Crystal & Symmetry & System & Theory & Remark & Result & lab value \\
\hline
bismuth telluroiodide (BiTeI) & P3m1 & - & PBE0 & - & static dielectric constant κ 25.2 & - \\
cubic Laves phase lanthanum dialuminide & Fd-3m & - & SCAN & - & lattice parameter a 8.112 Å & a = 8.149 Å (powder XRD) \\
Heusler Ru2MnSi & Fm-3m & - & revPBE+D3 & in its own antiferromagnetic order & magnetization M 0.00 μB/atom & - \\
cadmium telluromolybdate (CdMoTeO6) & P-421m & - & HSE & - & E_f -1.48 eV atom⁻¹ & - \\
indium vanadate (InVO4) & Cmcm & - & optB88-vdW, Reuss's bound, as under hydrostatic pressure & - & incompressibility 74 GPa & bulk modulus 69 GPa (CrVO4-type) \\
TaPt3 & P21/m & - & MS2 & - & atomic volume 15.3 Å³ per atom & volume 15.35 Å³/atom (diffraction) \\
kyawthuite (bismuth antimonate) & - & - & vdW-DF-cx & without LO-TO splitting & highest Γ-point phonon frequency 723 cm^-1 & highest zone-centre phonon 783 cm⁻¹ (powder, Raman) \\
LiMgVO4 & Cmcm & - & PBE+U & - & theoretical direct gap E_g^dir 3.60 eV & band gap 3.43 eV (powder, UV-Vis diffuse reflectance) \\
rock-salt samarium monotelluride & - & 4f electrons treated as valence & B3LYP & - & incompressibility 31 GPa & bulk modulus 40 GPa (cubic) \\
Ba4Ru3O10 & Cmce & - & HSE06+D3 & - & lattice parameter a 5.714 Å; cell parameter along the b axis 13.097 Å; unit-cell edge length c 12.897 Å & a = 5.759, b = 13.228, c = 13.034 Å (single crystal, 20 K, synchrotron single-crystal X-ray diffraction, on the paper's own axes) \\
LuNi & Pnma & - & LDA & - & lattice parameter a 6.652 Å; cell parameter along the b axis 4.014 Å; unit-cell edge length c 5.141 Å & - \\
o-terbium manganite & - & - & HSEsol & 4f levels left out & theoretical energy band gap 2.80 eV & smallest direct gap 1.7 eV (single crystal, 295 K, ellipsometry) \\